First-principles data

CoNiB (P4/mbm) by r2SCAN meta-GGA → shear modulus 124 GPa, Young's modulus 323 GPa
Sc23TaSe24S24 (P1, No. 1) by r2SCAN meta-GGA → shear modulus 33 GPa, Young's modulus 84 GPa
GaGe3As4 (P4332, No. 212) by r²SCAN+rVV10 → shear modulus 25 GPa, Young's modulus 61 GPa
Ga7Te10 (R32) by r²SCAN+rVV10 → shear modulus 18 GPa, Young's modulus 43 GPa
LiY6Mg22 (R3m, No. 160) by r2SCAN meta-GGA → shear modulus 24 GPa, Young's modulus 60 GPa
LiNbIrAl (F-43m) by r²SCAN+rVV10 → shear modulus 103 GPa, Young's modulus 260 GPa
Ti3VGa4 (Pmma) by r2SCAN meta-GGA → shear modulus 79 GPa, Young's modulus 195 GPa
Ge2MoN4 (R3m, No. 160) by r2SCAN meta-GGA → shear modulus 62 GPa, Young's modulus 151 GPa
ferric selenate (R-3, No. 148) by r²SCAN+U → shear modulus 29 GPa, Young's modulus 73 GPa
Y3Si6N11 (P4bm, No. 100) by r2SCAN meta-GGA → shear modulus 102 GPa, Young's modulus 251 GPa
La3RuIr2In3 (P-62m, No. 189) by DFT-LDA → shear modulus 30 GPa, Young's modulus 83 GPa
Sc4GeS2 (Cmcm, No. 63) by r2SCAN meta-GGA → shear modulus 52 GPa, Young's modulus 132 GPa
KLa3PdPtTe3 (P-3m1, No. 164) by r²SCAN+rVV10 → shear modulus 14 GPa, Young's modulus 38 GPa
Ag4Mg3TeO8 (R-3m, No. 166) by r2SCAN meta-GGA → shear modulus 38 GPa, Young's modulus 104 GPa
TbNi4B (P6/mmm) by r2SCAN meta-GGA → shear modulus 84 GPa, Young's modulus 217 GPa
Cs2InAlTe4 (C2, No. 5) by r²SCAN+rVV10 → shear modulus 6 GPa, Young's modulus 16 GPa
PdCu2Zn5 (I4/mmm, No. 139) by r2SCAN meta-GGA → shear modulus 35 GPa, Young's modulus 96 GPa
Nb24O25 (P4/mmm, No. 123) by r2SCAN meta-GGA → shear modulus 129 GPa, Young's modulus 331 GPa
HfTaTe (P4/nmm, No. 129) by r²SCAN+rVV10 → shear modulus 42 GPa, Young's modulus 103 GPa
Mg2WMoN4 (P-6m2, No. 187) by r2SCAN meta-GGA → shear modulus 208 GPa, Young's modulus 498 GPa
Hg2ZnBeS4 (I-4) by r2SCAN meta-GGA → shear modulus 29 GPa, Young's modulus 76 GPa
LiSr2Si3 (Fddd) by r2SCAN meta-GGA → shear modulus 38 GPa, Young's modulus 90 GPa
Sn(PO4)F (P4/n) by r2SCAN meta-GGA → shear modulus 64 GPa, Young's modulus 154 GPa
β-germanium monotelluride by r2SCAN meta-GGA → shear modulus 46 GPa, Young's modulus 106 GPa; vs lab value: GeTe (R3m): shear modulus 23.4 GPa (ultrasonic pulse-echo time of flight), Young's modulus 50.9 GPa (resonant ultrasound spectroscopy at room temperature)
Cr2VBO6 (Pna21) by r2SCAN meta-GGA → shear modulus 114 GPa, Young's modulus 290 GPa
Pd8Zn2Se (P4/mmm) by r2SCAN meta-GGA → shear modulus 43 GPa, Young's modulus 119 GPa
2H-vanadium(IV) selenide (P63/mmc, No. 194) by r²SCAN+D4 → shear modulus 23 GPa, Young's modulus 57 GPa
La2IrO6 (P212121, No. 19) by r2SCAN meta-GGA → shear modulus 44 GPa, Young's modulus 118 GPa
NaAcTeSe (R3m, No. 160) by r²SCAN+rVV10 → shear modulus 18 GPa, Young's modulus 45 GPa
Pd15Se2 (P-4m2, No. 115) by r2SCAN meta-GGA → shear modulus 27 GPa, Young's modulus 77 GPa
CsCd2F5·2H2O (Immm, No. 71) by r²SCAN+rVV10 → shear modulus 24 GPa, Young's modulus 64 GPa
Mg2Zn (I4/mcm, No. 140) by r2SCAN meta-GGA → shear modulus 15 GPa, Young's modulus 42 GPa